Simulation summary

| crystal | symmetry | theory | result | observed |
|---|---|---|---|---|
| orthorhombic FeLuO3 | - | PBE+U | local spin moment on Fe 3.83 Bohr magnetons | FeLuO3 (P63cm): ordered moment 2.84 μB (for Fe, 6 K, neutron diffraction) |
| trigonal ferrous bromide (FeBr2) | P-3m1, no. 164 | r2SCAN | local spin moment on Fe 3.57 Bohr magnetons | ordered moment 4.2 μB (for Fe, 4.2 K) |
| berthierite (FeSb2S4) | - | r2SCAN0 | local spin moment on Fe 3.61 Bohr magnetons | - |
| L12 Pt3Fe | Pm-3m, no. 221 | LDA | local spin moment on Fe 3.10 Bohr magnetons; local spin moment on Pt 0.00 Bohr magnetons | ordered moment 3.3 μB (Cu3Au type, for Fe, 0 K, saturation moment) |
| triclinic iron(II) pyroborate (Fe2B2O5) | P-1, no. 2 | r2SCAN+rVV10 | local spin moment on Fe 3.38 Bohr magnetons | - |
| orthorhombic ferrous orthotitanate (Fe2TiO4) | Imma, no. 74 | r2SCANh | local spin moment on Fe 3.44 Bohr magnetons | Fe2TiO4 (phase not stated): ordered moment 4.2 μB (for Fe, 4.2 K) |
| B20 FeGe | P213 | PBE | local spin moment on Fe 1.15 Bohr magnetons | ordered moment 1 μB (for Fe) |
| cubic GaMnFe2 | Fm-3m, no. 225 | revPBE+D3 | local spin moment on Fe 0.00 Bohr magnetons; local spin moment on Mn 2.24 Bohr magnetons | - |